Computed values

When monoclinic YTiTaO$_6$ in P2$_1$/c, no. 14 is calculated with r2SCAN meta-GGA, the static dielectric constant is 41.0. When YTiTaO6 (alloy, Pbcn) is measured, the static permittivity is 22.1 (98% dense, microwave post resonator).
We ran r2SCAN+rVV10 on α-TbB$_3$O$_6$ and found that its static dielectric constant is 8.6.
When Ba[BO(OH)2]2 in C2/m is calculated with r2SCAN meta-GGA, the static dielectric constant is 7.6.
When Na3VO4 in R3c is calculated with r2SCAN meta-GGA, the static dielectric constant is 7.8.
When monoclinic Tl$_2$Cu$_2$ThTe$_4$ in C2/m, no. 12 is calculated with r2SCAN+rVV10, the static dielectric constant is 24.0.
When monoclinic Cs$_3$Pb$_2$F$_7$ in Pc, no. 7 is calculated with r2SCAN meta-GGA, the static dielectric constant is 11.6.
We ran r2SCAN+rVV10 on orthorhombic NaAlBr$_4$ in Cmcm, no. 63 and found that its static dielectric constant is 7.8.
When SbAsO3 in P21 is calculated with r2SCAN+rVV10, the static dielectric constant is 19.2.
When hexagonal Nd$_3$CuSnS$_7$ in P6$_3$, no. 173 is calculated with r2SCAN meta-GGA, the static dielectric constant is 15.0.
We ran r2SCAN meta-GGA on RbAsF6 in R-3 and found that its static dielectric constant is 4.6.
When PbSbO2Cl in Cmcm is calculated with HSE06 hybrid DFT, the static dielectric constant is 30.9.
We ran r2SCAN+rVV10 on alpha-Na$_3$PS$_4$ and found that its static dielectric constant is 9.0.
We ran r2SCAN meta-GGA on Na4Ba3SrH12 in Pm and found that its static dielectric constant is 12.3.
When ThOBr2 in P21/m is calculated with r2SCAN meta-GGA, the static dielectric constant is 10.1.
When rhombohedral Zn$_3$WO$_6$ in R3, no. 146 is calculated with HSE06 hybrid DFT, the static dielectric constant is 27.2.
We ran r2SCAN meta-GGA on trigonal NaLiZrF$_6$ in P$\bar{3}$1m, no. 162 and found that its static dielectric constant is 7.4.
We ran r2SCAN meta-GGA on monoclinic Ag$_3$Ir(CN)$_6$ in C2/m, no. 12 and found that its static dielectric constant is 6.0.
When tetragonal PbBeGeO$_4$ in I$\bar{4}$, no. 82 is calculated with DFT (PBEsol), the static dielectric constant is 26.7.
When orthorhombic Na$_2$TiGeO$_5$ in Ima2, no. 46 is calculated with r2SCAN meta-GGA, the static dielectric constant is 16.1.
When delafossite CuAlO2 in R-3m is calculated with r2SCAN meta-GGA, the static dielectric constant is 9.0. In experiments on it, the static permittivity is 9.3 (single crystal, in the basal plane, infrared reflectance and fringe fit).
When α-Sr$_2$V$_2$O$_7$ in P$\bar{1}$, no. 2 is calculated with r2SCAN meta-GGA, the static dielectric constant is 10.5.
When hexagonal K$_3$Ta$_3$O$_6$(BO$_3$)$_2$ in P$\bar{6}$2m, no. 189 is calculated with r2SCAN meta-GGA, the static dielectric constant is 41.4.
We ran r2SCAN+rVV10 on rhombohedral Bi$_2$S$_3$ in R$\bar{3}$m, no. 166 and found that its static dielectric constant is 54.3. When Bi2S3 (Pnma) is measured, the static permittivity is 100 (single crystal).
We ran r2SCAN+rVV10 on trigonal Rb$_2$LiRhBr$_6$ in P$\bar{3}$m1, no. 164 and found that its static dielectric constant is 7.4.